lanthanum scandium telluride LaScTe3 (space group P3m1) by PBE+D3(BJ) → density 4.971 g/cm^3, average nearest-neighbor distance 2.890 angstrom, lattice parameter a 4.565 angstrom, c-axis length 10.49 angstrom, mean bond length between the Sc site and its 4 nearest neighbours 2.800 angstrom
Si (silicon) by GFN1-xTB (tight binding) → Voigt–Reuss–Hill shear modulus 46.74 GPa, polycrystalline Young's modulus (Hill) 118.3 GPa, elastic modulus C11 129.0 GPa, elastic modulus C12 61.44 GPa, elastic modulus C44 58.12 GPa, νH 0.265 [experiment: shear modulus = 65.97 GPa (298 K, quasi-isotropic), Young's modulus = 170 GPa (single crystal, LSI chip), C11 = 166 GPa (diamond, ultrasonic wave propagation), C12 = 63.9 GPa (cubic, single crystal, 298 K), C44 = 79.51 GPa (single crystal, 298 K, pure, ultrasonic), Poisson's ratio = 0.22 (298 K)]
lithium manganese cobalt oxide Li7Mn4CoO12 (space group C2), +2% biaxial (001) strain at constant perpendicular cell length by PET-OMat-S (machine-learned potential) (remark: not the ground state) → E_strained − E_unstrained 7.012 meV/atom, ⟨σ∥⟩ (tension positive) 6.099 GPa
indium scandium aluminum nitride In3Sc2AlN6 (space group P31m) by LDA (remark: doubtful) → directional harmonic mean hole mass ⟨1/mh*⟩⁻¹ 0.639 m_0
CoRh2CuAl8 (space group Cmmm), on the lattice of TiRh2CuAl8 by PW91 → N(E) within ~0.4 eV of EF 0.423 states/eV per atom
ordered ZnS0.75Te0.25 (space group P3m1) by HSE06 → calculated bandgap energy 0.99 eV
hafnium tungsten oxide HfWO5 (space group I4mm), in the unit cell of TiWO5 by LDA → calculated direct band gap 1.405 eV
body-centered tetragonal indium by PBEsol → elastic modulus C44 12.40 GPa [experiment: C44 = 6.51 GPa (tetragonal, single crystal, 300 K, adiabatic)]
Li2FeTe2 (space group P-4m2), +0.5% biaxial strain in the (001) plane by LDA (remark: not the ground state) → net magnetization 0.80 μB/atom
V4Zn5 (space group I4/mmm), -1.6% biaxial strain in the (001) plane by PBEsol → lattice parameter a 8.592 angstrom, c-axis length 3.234 angstrom, density 7.383 g/cm^3, average nearest-neighbor distance 2.541 angstrom, distance from vanadium to the closest atom in its first coordination shell 2.517 angstrom, d_max from V to its first coordination shell 3.234 angstrom [experiment: unstrained V4Zn5 (I4/mmm): a = 8.91, c = 3.224 Å (diffraction)]
K4PbCTe (space group R3m), on the lattice of K4PbCSe by HSE06@PBE → calculated bandgap energy 1.45 eV
ordered Sn0.5Ge0.5N (space group Ima2), biaxially strained by -1.5% in the (001) plane by r2SCAN → d_max from Ge to its first coordination shell 1.891 angstrom, relative change in the (001) interplanar spacing 0.635 %